DFT results

BP, neutral boron antisite on the phosphorus site (B$_\text{P}$) in a sheet, cell size N$_{atoms}$ = 32 by optB86b-vdW → electron affinity (EA) 5.30 eV
Ge$_{2}$SSe, neutral sulfur antisite on the selenium site (S$_\text{Se}$) in a sheet, cell size N$_{atoms}$ = 32 by DFT (PBEsol) → electron affinity (EA) 3.46 eV
Ti$_{2}$Nb$_{2}$C$_{3}$N in I4/mmm, No. 139 by DFT (PBE) → near-Fermi-level density of states (DOS, window half-width ≈ 0.4 eV) 0.332 states/eV per atom
matlockite-type BaFCl, bromine replacing chlorine (Br$_\text{Cl}$), 1-in-8 replacement by HSE06@PBE → calculated widest DOS gap near the Fermi level E$_{F}$ 6.629 eV, calculated E$_{LUMO}$ − E$_{HOMO}$ 6.629 eV
TiS, (11-20)-oriented film, ~8 Å thick, outermost S replaced by Se by DFT (PBE) → WF 3.77 eV
BaSi in Cmcm, (100) surface, 7.4 Å film by r²SCAN+D3(BJ) (remark: doubtful: it includes the strain energy of another functional's geometry) → E$_{surf}$ 1.03 J/m²
CdZn$_{2}$S$_{3}$ in P3m1, No. 156, neutral sulfur-site vacancy (V$_\text{S}$) (next to 3 Cd and 1 Zn), cell size N$_{atoms}$ = 24 by PBE0@PBE → calculated widest DOS gap near the Fermi level E$_{F}$ 3.051 eV, calculated E$_{LUMO}$ − E$_{HOMO}$ 3.051 eV
In$_{2}$Ga$_{2}$AlP$_{5}$ in Imm2, No. 44 by DFT (PBEsol) → CBM effective mass 0.13 m₀
HfTi3Si4 in Pmmm by DFT (PBEsol) → V/N 14.9 Å^3/atom
Zr2NbN3 in P-3m1, C substituting for N (next to 6 Zr), 1 in 12 by DFT (PBE) → near-Fermi-level density of states (DOS, window half-width ≈ 0.4 eV) 0.342 states/eV per atom
WGeSi (100) in P4/nmm, No. 129, film 9.8 angstroms in thickness by DFT (PBEsol) → E$_{surf}$ 2.55 J/m²
beta-PbF$_{2}$ (111), film 6.9 angstroms in thickness by DFT (PBE) → ionisation energy 6.63 eV
NbWSe4 in C2/m by PBE+D3(BJ) → lattice parameter along the a axis 25.83 angstrom, lattice parameter b 3.349 angstrom, unit-cell edge length c 5.806 angstrom, density 8.039 g/cc, average distance from each atom to its closest neighbor 2.547 angstrom, lattice parameter β (conventional cell) 102.9 deg
Ni$_{2}$GaBi (010) in Pmc2$_{1}$, No. 26, film 6.0 angstroms in thickness by DFT (PBEsol) → near-Fermi-level density of states (DOS, window half-width ≈ 0.2 eV) 0.642 states/eV per atom
AgPb$_{4}$O$_{4}$Cl in P4/n, No. 85, ultrathin sheet, 1-layer slab by DFT (LDA) → ionisation energy 5.52 eV
C49 ZrSi$_{2}$, tin replacing silicon (Sn$_\text{Si}$) (next to 4 Si and 4 Zr), +1.2% (001) epitaxial strain, dopant fraction 1/20 by DFT (PBE) → lattice parameter along the a axis 3.750 angstrom, lattice parameter b 14.98 angstrom, unit-cell edge length c 3.687 angstrom, avg. dopant–NN distance (8 neighbors) 2.832 angstrom, per-atom volume change ΔV/V$_{0}$ 0.934 %
TaNb$_{2}$W$_{3}$C$_{5}$ in Cm, No. 8 by DFT (PBEsol) → V/N 11.5 Å^3/atom
ReRu3 in P63/mmc by DFT (PBE) → near-Fermi-level density of states (DOS, window half-width ≈ 0.4 eV) 0.718 states/eV per atom
Hf$_{2}$ZrSe$_{4}$Te$_{2}$ in C2/m, No. 12 by r²SCAN+D3(BJ) → lattice parameter along the a axis 14.67 angstrom, lattice parameter b 3.838 angstrom, unit-cell edge length c 9.149 angstrom, density 6.857 g/cc, average distance from each atom to its closest neighbor 2.711 angstrom, lattice parameter β (conventional cell) 106.6 deg
Zn$_{2}$STe in P3m1, No. 156 by PET-MAD-S 1.6 (machine-learned potential) → highest Γ-point phonon frequency of the simulation cell 299.2 cm-1
Ni2In-type MnCoGe by DFT (PBEsol) → near-Fermi-level density of states (DOS, window half-width ≈ 0.2 eV) 0.774 states/eV per atom, spin polarisation in the vicinity of the Fermi level -9.36 %, highest spin magnetic moment among all atomic sites 2.791 μB; vs lab value: ordered moment = 2.4 μB (hexagonal Ni2In-type, for Mn, NMR)
Nb$_{2}$Cr$_{2}$CN (110) in P4mm, No. 99, film 4.3 angstroms in thickness by DFT (LDA) (remark: doubtful) → near-Fermi-level density of states (DOS, window half-width ≈ 0.2 eV) 0.593 states/eV per atom
HfNbC$_{2}$ in P3m1, No. 156 by DFT (PBEsol) → near-Fermi-level density of states (DOS, window half-width ≈ 0.4 eV) 0.430 states/eV per atom
alpha-quartz SiO2 in P3121 by PBE0@PBE → calculated bandgap energy 8.29 eV; vs lab value: band gap = 9.0 eV (quartz, approximate)